Crystal & Symmetry & Case & measured & Functional & Remark & Average volume per atom [A^3/atom] \\
\hline
ZrRhAl5 & No. 123 & biaxial ε_∥ = -2.4%, (100) plane & - & PBEsol & - & 16.2 \\
RuPt4Ni3 & I4/mmm & - & - & HSE06 & doubtful & 14.0 \\
Ti2MnIn & No. 123 & under an applied pressure of 8 GPa & - & MACE-MPA-0 (machine-learned potential) & - & 15.0 \\
TiNiO3 & R3c & - & TiNiO3 (R-3): volume = 10.11 Å³/atom (diffraction) & MACE-MPA-0 (machine-learned potential) & not the ground state & 10.5 \\
KInCl3 & No. 146 & - & - & LDA & - & 28.8 \\
TaAs (tantalum monoarsenide) & No. 109 & - & - & PET-OMAD-S (machine-learned potential) & - & 17.1 \\
Fe5Al6 & No. 71 & - & - & EAM (force field) & - & 14.7 \\
Mo3PtB4 & No. 47 & - & - & PBEsol & - & 10.3 \\
Ir7Pt & No. 42 & +3% strain applied along the [001] axis & - & r2SCAN & - & 14.7 \\
CuNi4Al5 & P3m1 & at 2 GPa & - & r2SCAN & - & 12.5 \\
NaNbWO6 & No. 113 & biaxial ε_∥ = -0.5%, (001) plane & - & PET-MAD-S 1.6 (machine-learned potential) & - & 12.3 \\
MgZrZn & No. 129 & - & - & HISS & - & 19.8 \\
C4H4N2O3 & No. 2 & - & volume = 9.08 Å³/atom (150 K, diffraction) & r²SCAN+D4 & - & 8.8 \\
Hg3Zn3Se4Te2 & No. 8 & biaxial ε_∥ = +0.8%, (100) plane & - & r2SCAN & - & 28.2 \\
Cr3Fe & Cmcm & - & - & PBEsol & - & 10.9 \\
Ti7Ru & No. 139 & - & - & PET-OMat-S (machine-learned potential) & - & 16.5 \\